Calculated properties

Compound, Space group, Case, Theory, Remark, Computed bandgap [eV], experimental value
ZnSnBr6, -, sheet, rSCAN, -, 2.47, -
ordered Cd0.25Hg0.75Se0.125S0.125Te0.75, "R3m, #160", -, LDA, -, 0.00, -
GeCr2SiSe6, R3, "sheet, 2 layers", HSEsol, -, 1.52, -
Ga2TeSe, P63mc, "sheet, 3 layers", HSE06@PBE, -, 1.28, "GaTe0.5Se0.5 (alloy, monoclinic, C2/m): band gap = 1.8 eV (nanostructure, photoluminescence)"
Sr2PbO4-type cadmium stannate, -, -, HSE06@PBE, -, 1.96, -
bismuth, -, "(11-20) thin film, slab thickness of about 12 Å", LDA, -, 0.00, -
Ga4Te2SeS, Cm, -, HSE06@PBE, -, 1.05, -
ordered Cd0.5Hg0.5S0.5Te0.5(11-20) slab, "P3m1, #156", 4.5 Å thick layer, r2SCAN+D4, -, 2.08, -
mercury indium selenide, "C2, #5", -, HSE06@PBE, -, 1.32, HgIn2Se4 (I-4): band gap = 1.45 eV
Pd3Pt2(010) slab, "Immm, #71", 7.9 Å thick layer, PBE, -, 0.00, -
ordered GaTe0.5S0.5, "R3m, #160", -, rev-vdW-DF2, -, 0.50, -
ordered NbAs0.5P0.5(100) slab, "Imm2, #44", 10.1 Å thick layer, PBEsol, -, 0.00, -
Al3As2Y2, -, "(001) thin film, film thickness ~14 Å, plane indexed on the ordered lattice, Bi replacing the outermost As atoms", PBE, -, 0.00, -
C3Ge2Si3(110) slab, "Fmm2, #42", 9.5 Å thick layer, PBEsol, doubtful: the gap is so narrow that the bands may be crossed or inverted, 0.06, -
Ga2Y, -, "(11-20) thin film, slab thickness of about 13 Å", PBE, -, 0.00, -
boron nitride, "P-6m2, #187", -, r²SCAN, -, 4.91, optical gap = 6.04 eV (deep-UV cryogenic micro-photoluminescence of the exciton)
WMoGe2Si2, C2/m, "(100) surface, 8.0 Å film", WC, -, 0.00, -
Mg5S4Te, I-4m2, "(100) surface, 6.2 Å film", HSE06, -, 2.69, -
hexagonal lanthanum oxide, "P-3m1, #164", -, PBEsol, -, 3.79, band gap = 5.5 eV
AsGa2N, "Cm, #8", -, LDA, -, 0.38, -
K4PtPd, R-3m, "(11-20) surface, 10.7 Å film", HSE06@PBE, -, 1.21, -
In2Ga3As5, R3m, "(11-20) surface, 4.2 Å film", PBE, -, 1.51, "Ga0.6In0.4As (alloy, F-43m): band gap = 0.9 eV (polycrystal, direct, n-type, extrapolated to 0 K, optical absorption)"
Mo3PtSe8, "Pmm2, #25", -, rVV10, -, 0.00, -
ordered Sn0.5Si0.5O2(110) slab, "C2221, #20", 15.4 Å thick layer, PBEsol, -, 2.59, -
BiSbSTe2, R3m, "sheet, 2 layers", PBE0@PBE, -, 1.24, -
Ag2AlCu2(11-20) slab, "R3m, #160", 8.4 Å thick layer, PBE, -, 0.00, -
rocksalt lead selenide(001) slab, "Fm-3m, #225", 15.3 Å thick layer, HSE06@PBE, -, 0.96, "bulk PbSe (halite, Fm-3m): band gap = 0.27 eV"
ordered Mg0.6Zn0.1Cd0.3O, "Pm, #6", -, PBE, -, 1.79, -
FPSrZn, -, "(100) thin film, thickness of about 8 Å, with substitution of the outermost Zn by Mg", PBE, -, 0.78, -
S4Se2Zr3, -, two-dimensional structure, PBE, -, 0.82, -
As2Ga5InP4, "P1, #1", -, HSE06+D3(BJ), -, 1.82, -
rutile titanium dioxide(100) slab, -, 4.6 Å thick layer, PBE, -, 3.20, "bulk TiO2 (rutile, P42/mnm): band gap = 3.03 eV"